Mg3Cd2HgS6 (Cm, no. 8), V(Mg) (q = 0) center (site 1 of 3), 36-atom supercell, referenced to the pure elements by MACE-MPA-0 (machine-learned potential) → formation energy E_f 4.6 eV
ordered In0.6Ga0.4N (Cm, no. 8), N(i) (q = 0) center, 30-atom supercell by PBEsol (remark: doubtful: the moment doesn't fit the electron count, so bands are partly filled on this k-mesh) → total spin magnetic moment of the cell 1.121 μ_B, largest single-site spin moment (m_max) 0.332 μ_B
WSe2, Sc(W) center in a sheet, Sc doping level: 14.3% by PBEsol (remark: doubtful: the moment doesn't fit the electron count, so bands are partly filled on this k-mesh) → calculated widest gap in the density of states around EF 1.052 eV, calculated energy separation between the highest filled and lowest empty states 0.000 eV
Ca4In2O (I41/amd), Pb substituting for Ca (13-fold site), 1 in 16 by LDA (remark: doubtful: it includes the strain energy of another functional's geometry) → energy of substitution 1.2 eV
MoO2Cl2 (Cc, no. 9), Mo(i) (q = 0) center, 30-atom supercell by PBEsol+DMFT → largest long-lived d-shell local moment in the paramagnetic state 2.788 μ_B, largest instantaneous d-shell magnetic moment 2.998 μ_B
(11-20) LaCrAs2 surface (R-3m, no. 166), 6.0 Å thick film by r2SCAN → net magnetic moment μ 0.8 μ_B/atom
Zn3MoN4 (Pmn21, no. 31), Si(N) center (site 2 of 3), substitution level 1/16 by HSE06 → a-axis lattice constant 6.559 Å, cell length b 5.697 Å, cell length c 5.418 Å, ⟨dNN⟩ (dopant site, 4-fold coordination) 2.357 Å, volumetric strain based on volume per atom 3.792 %
InSn2 (I4/mmm, no. 139) by TM → DOS within ~0.2 eV of EF 0.518 states/eV per atom
Ti4TaRu3Cu2 (Cm, no. 8), Ru(Ti) (q = 0) center (site 3 of 4), 30-atom supercell, referenced to the pure elements by r2SCAN → formation energy E_f 1.3 eV
Au2Ag7Ga2 (C2/m), (010) surface, 8.0 Å film by r2SCAN → surface energy 1.1 J/m2
CuIrS2 (P21/m, no. 11) by PET-OMat-S (machine-learned potential) → bulk modulus 97 GPa
(010) SrTiO3 surface (P21/m, no. 11), 7.7 Å thick film by SCAN → calculated direct gap Eg,dir 4.303 eV; vs experiment: bulk SrTiO3 (Pm-3m): smallest direct gap 3.85 eV (spectroscopic ellipsometry at room temperature)
CsKSnF6 (P3m1, no. 156) by PBEsol (remark: doubtful: the cell and its end members may not have kept one structure) → ΔE_mix vs. P-3m1 K2SnF6 and P-3m1 Cs2SnF6 13.10 meV/atom
TaNb2WSe8 (Pmm2), neutral Ta interstitial, 24-atom cell by rVV10 → DOS within ~0.4 eV of EF 0.341 states/eV per atom
ordered W0.75Mo0.25S2 (P-6m2, no. 187) by CAM-B3LYP → calculated widest gap in the density of states around EF 4.189 eV, calculated energy separation between the highest filled and lowest empty states 4.189 eV; vs experiment: W0.75Mo0.25S2 (alloy, P63/mmc): optical gap 1.9 eV (1 layer, reflectance contrast at room temperature)
(100) Hf6CN5 surface (C2/m, no. 12), 6.8 Å thick film by MACE-MPA-0 (machine-learned potential) → surface energy 1.3 J/m2
wurtzite-derived Mg2PN3, Re(Mg) center, substitution level 1/16 by WC (remark: doubtful: differences from other cells or methods may come from unequal k-meshes, smearings or other settings) → largest single-site spin moment (m_max) 1.972 μ_B
(101) Ti5Rh4Pt surface (P4/mmm, no. 123), 5.7 Å thick film by r2SCAN → surface energy 2.3 J/m2
(101) Ca5Zn4Ga surface (P4/mmm, no. 123), 10.6 Å thick film by r2SCAN → surface energy 0.9 J/m2
Ti5Ge3 (P63/mcm, no. 193), Lu(Ti) center (15-fold site), substitution level 1/20 by PBEsol → DOS within ~0.4 eV of EF 0.724 states/eV per atom
Sc2SiS (R-3m, no. 166) by PET-OMat-S (machine-learned potential) → volume per atom 19 A^3/atom
Y3IrNi2Al3 (P-62m, no. 189) by PET-OMat-S (machine-learned potential) → C44 45.97 GPa, ν (Hill average) 0.390, polycrystalline longitudinal sound velocity 4.396 km s⁻¹, isotropic aggregate VS 1.868 km s⁻¹, Debye characteristic temperature from elastic data 236.9 K
ZrPtSSe3 (Cm, no. 8) by PET-OMat-S+D3(BJ) (machine-learned potential) → G_VRH 24.05 GPa, VRH Young's modulus 60.81 GPa, ν (Hill average) 0.264
(100) LaNiBN surface (P4/nmm, no. 129), 7.4 Å thick film by PBEsol → calculated band-gap energy 0.0 eV; vs experiment: bulk LaNiBN (P4/nmm): band gap 0 eV (a metal, no gap)